Calculated properties

Task: estimate the r²SCAN result for AlTlZnO4 (space group R3m, rhombohedral).
Answer: ΔH_f -1.9 eV/atom

In the lab, unstrained AlSb (sphalerite, F-43m) shows a smallest direct gap of 2.38 eV.
Task: estimate the GW (G₀W₀@LDA) result for wurtzite aluminum antimonide (space group P63mc, hexagonal) (+0.75% biaxial strain in the (0001) plane).
Answer: computed lowest direct band-gap energy E_dir 1.247 eV

Task: estimate the r2SCAN+rVV10 result for Mo3TaS6Te2 (space group P-6m2, hexagonal).
Answer: density of electronic states g(E) within roughly 0.4 eV on either side of the Fermi level 0.210 states/eV per atom

Task: estimate the GGA-PBE result for hcp cobalt (remark: without LO-TO splitting).
Answer: highest-frequency Γ mode without LO–TO splitting 234 cm-1

Task: estimate the rVV10 result for ordered W0.25Mo0.75Se0.5Te1.5 (space group P3m1, trigonal) (+1.5% uniaxial strain along [0001]).
Answer: computed lowest direct band-gap energy E_dir 0.901 eV

Q: What does GGA-PBE give for ordered Hf0.5Ti0.5WO4 (space group Cmmm, orthorhombic) (+1% uniaxial strain along [001])?
A: The density of electronic states g(E) within roughly 0.4 eV on either side of the Fermi level is 0.423 states/eV per atom, the energy difference ΔE with respect to the unstrained lattice is 1.199 meV per atom and the longitudinal stress in uniaxial tension (+) or compression (−) is 3.294 GPa.

Q: What does GGA-PBEsol give for Mo2Ti5C3N4 (space group Cm, monoclinic) (+3% biaxial strain in the (001) plane, other dimensions held)?
A: The average distance from each atom to its closest neighbor is 2.114 Å, the shortest Ti–neighbor distance in the first coordination shell is 2.098 Å and the longest center-to-vertex distance in the Ti coordination polyhedron is 2.214 Å.

Task: estimate the HSE06@PBE result for SrPbF4 (space group P4/nmm) (on the lattice of BaPbF4).
Answer: computed lowest direct band-gap energy E_dir 5.532 eV

Task: estimate the AM05 result for rock-salt LaTe (space group Fm-3m).
Answer: density of electronic states g(E) within roughly 0.2 eV on either side of the Fermi level 0.700 states/eV per atom and average electron speed at the Fermi level 6.278 10⁵ m/s

Q: What does GGA-PBE give for Nb2Mo5 (space group Fmmm) (-2% uniaxial strain along [100])?
A: The density of electronic states g(E) within roughly 0.2 eV on either side of the Fermi level is 0.527 states/eV per atom.

Q: What does LDA give for ordered Ge0.5Sn0.5 (space group Fm-3m, cubic)?
A: The elastic stiffness c44 is 9.31 GPa, the polycrystalline Poisson's ratio ν (Hill average) is 0.355, the polycrystalline longitudinal sound velocity is 3.782 km s⁻¹, the polycrystalline transverse sound velocity is 1.795 km s⁻¹ and the Debye temperature derived from elastic moduli is 212.9 K.

Measurements on PbSnO3 (Fd-3m) find a band gap of 2.8 eV (powder, UV-vis diffuse reflectance).
Q: What does PW91 give for lead metastannate (space group P4mm, tetragonal)?
A: The computed E_g is 1.3 eV.

Q: What does GGA-PBEsol give for HgBa2CoO4 (space group P4/mmm)?
A: The lattice parameter a is 3.752 Å, the lattice constant c is 9.916 Å, the D_calc is 7.117 g/cc, the average distance from each atom to its closest neighbor is 2.148 Å, the shortest Co–neighbor distance in the first coordination shell is 1.876 Å and the longest center-to-vertex distance in the Co coordination polyhedron is 1.876 Å.

Q: What does SevenNet-0 (machine-learned potential) give for AgCaAs (space group P63/mmc, hexagonal)?
A: The G_Hill is 19.73 GPa, the E_Hill is 52.91 GPa, the elastic stiffness c11 is 105.6 GPa, the elastic stiffness c12 is 71.80 GPa, the elastic stiffness c13 is 32.15 GPa and the elastic stiffness c33 is 59.53 GPa.

Q: What does BLYP give for HgBa2CuO4 (space group P4/mmm)?
A: The density of electronic states g(E) within roughly 0.2 eV on either side of the Fermi level is 0.095 states/eV per atom.

Q: What does GGA-PBE give for KLaSn2O6 (space group P4/mmm) (+2% biaxial strain in the (110) plane, other dimensions held) (remark: doubtful)?
A: The computed lowest direct band-gap energy E_dir is 1.327 eV.

Q: What does GGA-PBEsol give for ordered HfGe0.5Si0.5O4 (space group I-4, tetragonal) (+2.4% biaxial strain in the (110) plane)?
A: The cell volume per atom is 10 A^3/atom.

Q: What does PET-OMat-S (machine-learned potential) give for Pt4Ni2Ge2Si (space group Amm2)?
A: The frequency of the lowest Γ-point optical mode (negative values denote imaginary frequencies) is 52.76 cm-1.

Task: estimate the LDA result for ordered Rb0.75Cs0.25Cl0.75I0.25 (space group Pm-3m, cubic) (-1% uniaxial strain along [110]).
Answer: computed lowest direct band-gap energy E_dir 4.381 eV

Task: estimate the optB88-vdW result for Heusler TiCo2Sn (space group Fm-3m).
Answer: computed E_g 0.0 eV

Task: estimate the LDA result for MoTaSTe3 (space group P3m1, trigonal) (-3.6% uniaxial strain along [1-100]).
Answer: density of electronic states g(E) within roughly 0.2 eV on either side of the Fermi level 0.607 states/eV per atom

Q: What does GGA-PBEsol give for AlInYN3 (space group P-3m1, trigonal) (P-3m1 order with 33% unlike pairs) (remark: doubtful: it includes the strain energy of another functional's geometry)?
A: The total energy with respect to the P3m1-ordered phase is 2.537 meV per atom.

Q: What does GGA-PBEsol give for ε-iron monosilicide (-4.5% uniaxial strain along [111])?
A: The cell volume per atom is 10 A^3/atom.

Task: estimate the GGA-PBEsol result for Ti2NF2Cl (space group Pmmm, orthorhombic) (-3% uniaxial strain along [010]).
Answer: longest center-to-vertex distance in the F coordination polyhedron 1.911 Å and strain averaged over the two transverse directions 0.342 %